| compound | space group | case | measured | functional | remark | result |
|---|---|---|---|---|---|---|
| rhombohedral intermetallic PtCu$_3$ | R$\bar{3}$m | - | - | MS2 | - | density of states within about 0.2 eV of the Fermi energy 0.331 states/eV per atom; average band velocity magnitude at E$_F$ 8.743 10⁵ m/s |
| cubic strontium fluoride | Fm$\bar{3}$m | (110) in-plane biaxial strain of +2% | unstrained SrF2 (fluorite, Fm-3m): highest zone-centre phonon 383 cm⁻¹ (300 K) | PBEsol | without LO-TO splitting | ω$_{max}$(Γ) 282 cm-1 |
| Ga3AlAs4 | I-42m | +2% uniaxial strain along [100] | Ga0.75Al0.25As (alloy, F-43m): band gap 1.81 eV (film, 300 K, direct, reflectivity) | HSE06@PBE | - | calculated minimum direct band gap 1.368 eV |
| rhombohedral Br$_3$I$_3$K$_2$W | R3m | - | - | PBEsol | - | formation enthalpy -0.96 eV atom⁻¹ |
| monoclinic In$_2$Al$_2$GaSb$_5$ (indium aluminum gallium antimonide) | C2 | - | - | PBE | - | atomic volume 32.8 A^3/atom |
| SrCuOS | Pmmm | - | - | PBEsol | - | atomic volume 17.7 A^3/atom |
| monoclinic GeNi$_2$Pt$_2$Si$_3$ | Pm | - | - | PBE | - | calculated energy band gap 0.00 eV |
| tetragonal Zr$_2$N (zirconium nitride) | P4$_2$/mnm | +3.6% axial strain in the [001] direction | - | r²SCAN | - | atomic volume 16.5 A^3/atom |
| SSe$_2$Sn$_2$Te | - | sheet, under an in-plane biaxial strain of -0.75% | - | PBE | - | avg. NN distance r$_{NN}$ 2.713 Å; thickness t measured between outermost atomic centres 3.537 Å; smallest first-neighbour distance of selenium 2.724 Å; longest center-to-vertex distance in the Se coordination polyhedron 2.768 Å |
| tetragonal In$_2$GaScN$_4$ (indium gallium scandium nitride) | I$\bar{4}$ | - | - | SevenNet-l3i5 (machine-learned potential) | - | atomic volume 14.5 A^3/atom |
| In4PAs2Sb | Amm2 | -1.6% uniaxial strain along [010] | - | PBE | - | longest center-to-vertex distance in the In coordination polyhedron 2.800 Å; average transverse strain 0.432 % |
| calcio-olivine (dicalcium silicate) | - | - | volume 13.81 Å³/atom (diffraction) | PET-OMat-S (machine-learned potential) | - | atomic volume 14.1 A^3/atom |
| rhombohedral lanthanum lutetium oxide | R$\bar{3}$c | - | LaLuO3 (perovskite, Pnma): optical gap 5.6 eV | PBE | - | calculated energy band gap 3.89 eV |
| monoclinic intermetallic FeAu$_2$Cu | C2/m | at p = 3 GPa | - | PBEsol | - | atomic volume 14.5 A^3/atom |
| monoclinic indium disilicate | C2/m | (100) in-plane biaxial strain of +3% | - | PET-OMat-S (machine-learned potential) | - | strain energy per atom 15.55 meV atom⁻¹; mean in-plane stress σ$_∥$ (positive = tensile) 6.508 GPa |
| orthorhombic Sc$_2$GaAl$_2$P$_5$ (scandium gallium aluminum phosphide) | Imm2 | - | - | LDA | - | directionally averaged hole effective mass (harmonic mean) 0.505 m0 |
| tetragonal CdS$_2$Sn$_4$Te$_3$ | I4mm | at p = 1 GPa | - | PBEsol | - | atomic volume 27.0 A^3/atom |
| hexagonal ordered GaTe$_{0.5}$Se$_{0.5}$ | P$\bar{6}$m2 | ordering with P$\bar{6}$m2 symmetry, 30% of pairs unlike | - | PBE+D3(BJ) | - | mass per unit volume 5.314 g/cm3; avg. NN distance r$_{NN}$ 2.512 Å |
| orthorhombic AuITe$_2$ | Pmma | (010) in-plane biaxial strain of -1.5% | unstrained AuITe2 (Pmma): volume 30.24 Å³/atom (diffraction) | MACE-MPA-0 (machine-learned potential) | - | atomic volume 33.4 A^3/atom |
| hexagonal C$_2$SiTa | P6$_3$mc | at p = 5 GPa | - | PBEsol | - | atomic volume 11.9 A^3/atom |
| edgarbaileyite (Hg$_6$O$_7$Si$_2$) | - | - | - | PBE+D3(BJ) | - | calculated energy band gap 1.32 eV |
| orthorhombic Ta$_2$NbC$_3$ (tantalum niobium carbide) | Amm2 | - | - | SevenNet-0 (machine-learned potential) | - | G$_{VRH}$ 108.8 GPa; Young's modulus (Voigt–Reuss–Hill average) 287.1 GPa; ν$_{VRH}$ 0.319; polycrystalline longitudinal sound velocity 5.945 km/s; transverse wave speed c$_T$ in a polycrystalline solid 3.063 km/s; θ$_D$^el 449.6 K |
| MgSnO3 | Pm-3m | - | - | GW (G0W0 from PBEsol) | - | calculated minimum direct band gap 3.231 eV |
| orthorhombic Pb$_4$S$_2$SeTe | Pmm2 | - | - | r²SCAN | - | directionally averaged hole effective mass (harmonic mean) 0.259 m0 |
| monoclinic ordered SnS$_{1.75}$Se$_{0.25}$ | Pm | - | - | PBE+D3(BJ) | - | cell parameter a 6.385 Å; unit cell dimension b 3.689 Å; c lattice constant 11.69 Å; mass per unit volume 4.693 g/cm3; avg. NN distance r$_{NN}$ 2.595 Å; ∠(a, c) of the conventional cell 90.00 ° |
| CdSiMoO₆ | P312, No. 149 | - | - | BLYP | without LO-TO splitting | ω$_{max}$(Γ) 749 cm-1 |
| ZrSi3O8 | P2/m | - | - | MACE-MPA-0+D3(BJ) (machine-learned potential) | - | bulk elastic modulus 271 GPa |
| tetragonal intermetallic ScAu$_2$ | I4/mmm | - | - | revPBE | - | lowest ω$_{opt}$(Γ) (< 0 if imaginary) 95.82 cm-1 |
| cubic strontium titanate | - | +1.6% axial strain in the [111] direction | unstrained SrTiO3 (cubic perovskite, Pm-3m): highest zone-centre phonon 546 cm⁻¹ (earlier experimental reports) | rigid-ion Morse (force field) | without LO-TO splitting | ω$_{max}$(Γ) 695 cm-1 |
| B2 cesium auride | - | at p = 2 GPa | CsAu (Pm-3m) at ambient pressure: volume 38.71 Å³/atom (diffraction) | PBE | - | atomic volume 36.6 A^3/atom |
| antifluorite magnesium plumbide | - | - | volume 26.38 Å³/atom (293 K, diffraction) | PET-OMat-S (machine-learned potential) | - | atomic volume 27.5 A^3/atom |
| NaLiBi2O6 | R3 | - | - | MACE-MPA-0 (machine-learned potential) | - | elastic constant C$_{44}$ 56.44 GPa; ν$_{VRH}$ 0.261; polycrystalline longitudinal sound velocity 4.708 km/s; transverse wave speed c$_T$ in a polycrystalline solid 2.677 km/s; θ$_D$^el 376.2 K |